Simulation summary

Task: estimate the PET-OMat-S (machine-learned potential) result for Fe2Pd3Pt2Ni (#38).
Answer: bulk modulus B_0 100 GPa

Q: What does MACE-MPA-0 (machine-learned potential) give for Sc2CoIn8 (#123)?
A: The bulk modulus B_0 is 65 GPa.

Task: estimate the PBEsol result for Fe2AuCo2NiGa2 (P-4m2).
Answer: bulk modulus B_0 183 GPa

Task: estimate the PET-OMat-S (machine-learned potential) result for LiAgPbSe2 (P2/c).
Answer: bulk modulus B_0 30 GPa

Q: What does MACE-MPA-0 (machine-learned potential) give for InAl3P2Sb2 (#35)?
A: The bulk modulus B_0 is 65 GPa.

Q: What does MACE-MPA-0 (machine-learned potential) give for Sc3PO2 (#15)?
A: The bulk modulus B_0 is 137 GPa.

Task: estimate the r2SCAN result for FePd7 (#225).
Answer: bulk modulus B_0 185 GPa

Task: estimate the PET-OMat-S (machine-learned potential) result for Mn2SiSe4 (#121) (remark: doubtful: it relaxed to a cell whose proportions differ from the given one's by over 8%).
Answer: bulk modulus B_0 32 GPa

Q: What does PBEsol give for L12 TaCo3?
A: The bulk modulus B_0 is 274 GPa.

Task: estimate the PET-OMat-S (machine-learned potential) result for Ta3Pt5 (Cmmm).
Answer: bulk modulus B_0 234 GPa

In the lab, HgS (P3221) shows a bulk modulus of 19.4 GPa (powder, high-pressure X-ray diffraction to 20 GPa).
Task: estimate the r2SCAN result for NaCl-type HgS.
Answer: bulk modulus B_0 77 GPa

Task: estimate the PBEsol result for VNiSi (#189) (remark: not the ground state).
Answer: bulk modulus B_0 211 GPa